Computed values

1. intermetallic TaTiRu₄Rh₂ (P4/mmm, No. 123): DFT-r2SCAN density of states within about 0.2 eV of the Fermi energy 1.009 states/eV per atom
2. Ta₂W₃CN₄ (P3m1, No. 156): r2SCAN+D3(BJ) density of states within about 0.2 eV of the Fermi energy 0.363 states/eV per atom
3. intermetallic VRuIrGa (F4̄3m, No. 216): r2SCAN+rVV10 density of states within about 0.2 eV of the Fermi energy 0.680 states/eV per atom, mean carrier speed at the Fermi energy 1.775 10⁵ m/s, spin polarization near the Fermi level 97.01 %, largest atomic spin magnetic moment 1.071 μB
4. Sr2Zn (I4/mcm): HISS density of states within about 0.2 eV of the Fermi energy 0.818 states/eV per atom
5. intermetallic TiZrIn (I4mm, No. 107), lattice parameters set to ScZrIn values: N12 density of states within about 0.2 eV of the Fermi energy 0.941 states/eV per atom, mean carrier speed at the Fermi energy 2.751 10⁵ m/s
6. Heusler MnCu₂Sb: LDA (VWN) density of states within about 0.2 eV of the Fermi energy 0.504 states/eV per atom, mean carrier speed at the Fermi energy 4.287 10⁵ m/s, spin polarization near the Fermi level -38.29 %, largest atomic spin magnetic moment 3.559 μB
7. YSi2 (P6/mmm), +1.6% uniaxial strain along [0001]: MN12-SX density of states within about 0.2 eV of the Fermi energy 0.581 states/eV per atom, mean carrier speed at the Fermi energy 7.097 10⁵ m/s
8. Heusler VNi₂Sn (Fm3̄m, No. 225): DFT (LDA) density of states within about 0.2 eV of the Fermi energy 1.166 states/eV per atom, mean carrier speed at the Fermi energy 2.075 10⁵ m/s, spin polarization near the Fermi level 32.16 %, largest atomic spin magnetic moment 0.317 μB
9. zirconium hafnium niobium nitride (ZrHfNbN₃) (P3m1, No. 156), -2.25% isotropic strain within the (0001) plane: HSE03 density of states within about 0.2 eV of the Fermi energy 0.287 states/eV per atom, average in-plane normal stress (+ tensile, − compressive) -10.81 GPa
10. nickel indium antimonide (Ni₄InSb) (C2/m, No. 12), lattice parameters set to Ni₄AgSb values: DFT-PBEsol density of states within about 0.2 eV of the Fermi energy 0.652 states/eV per atom
11. intermetallic ZnLa₂ (P4/mmm, No. 123): LDA (VWN) density of states within about 0.2 eV of the Fermi energy 1.266 states/eV per atom
12. Heusler ScCu₂In (Fm3̄m, No. 225): MS-PBEl density of states within about 0.2 eV of the Fermi energy 0.359 states/eV per atom, mean carrier speed at the Fermi energy 6.281 10⁵ m/s
13. intermetallic Li₅AgCu₄ (Cmmm, No. 65), [100] axis strained uniaxially by -2.25%: mBEEF density of states within about 0.2 eV of the Fermi energy 0.295 states/eV per atom
14. intermetallic In₂AgZn (P4mm, No. 99): DFT (LDA) density of states within about 0.2 eV of the Fermi energy 0.348 states/eV per atom
15. MnFeZn4 (P4/mmm): DFT-r2SCAN density of states within about 0.2 eV of the Fermi energy 0.451 states/eV per atom, spin polarization near the Fermi level -45.55 %, largest atomic spin magnetic moment 3.892 μB
16. intermetallic YCuAg (C2/m, No. 12): r2SCAN+rVV10 density of states within about 0.2 eV of the Fermi energy 0.472 states/eV per atom
17. intermetallic LaCuZnGa₂ (I4̄m2, No. 119): DFT-HSE06 density of states within about 0.2 eV of the Fermi energy 0.316 states/eV per atom
18. hexagonal FeGe: HISS density of states within about 0.2 eV of the Fermi energy 0.256 states/eV per atom, spin polarization near the Fermi level 11.35 %, largest atomic spin magnetic moment 2.995 μB; vs experiment: ordered moment 1.6 μB (single crystal, for Fe, 4.2 K, single-crystal neutron diffraction)
19. intermetallic RuIr₃ (Pm3̄m, No. 221): DFT-PBEsol density of states within about 0.2 eV of the Fermi energy 0.906 states/eV per atom, mean carrier speed at the Fermi energy 6.519 10⁵ m/s, polarization-averaged intraband plasma energy 10.10 eV, orientation-averaged ρλ product 3.918 10⁻¹⁶ Ω m², total-energy difference E − E_I4/mmm -1.26 meV/atom
20. Au7Cu (Fmmm): DFT-r2SCAN density of states within about 0.2 eV of the Fermi energy 0.266 states/eV per atom
21. intermetallic Mn₂CoGa (F4̄3m, No. 216), (001) plane strained biaxially by +3.6%, remaining dimensions unchanged: DFT (LDA) (remark: doubtful) density of states within about 0.2 eV of the Fermi energy 0.350 states/eV per atom, mean carrier speed at the Fermi energy 1.644 10⁵ m/s, spin polarization near the Fermi level 69.17 %, largest atomic spin magnetic moment 2.439 μB, total energy per atom referenced to zero strain 39.71 meV/atom, average in-plane normal stress (+ tensile, − compressive) 14.84 GPa
22. hafnium indium nitride (Hf₂In₂N) (R3̄m, No. 166), at 4 GPa: DFT-PBEsol density of states within about 0.2 eV of the Fermi energy 0.369 states/eV per atom
23. intermetallic V₂MoRu (Fm3̄m, No. 225): DFT-r2SCAN density of states within about 0.2 eV of the Fermi energy 0.462 states/eV per atom, modulus of rigidity (Hill average) 122.8 GPa, modulus of elasticity (Hill average) 318.1 GPa, C11 495.3 GPa, C12 140.5 GPa, C44 95.66 GPa
24. InGeSb (Cm): optB88-vdW density of states within about 0.2 eV of the Fermi energy 0.542 states/eV per atom, mean carrier speed at the Fermi energy 10.07 10⁵ m/s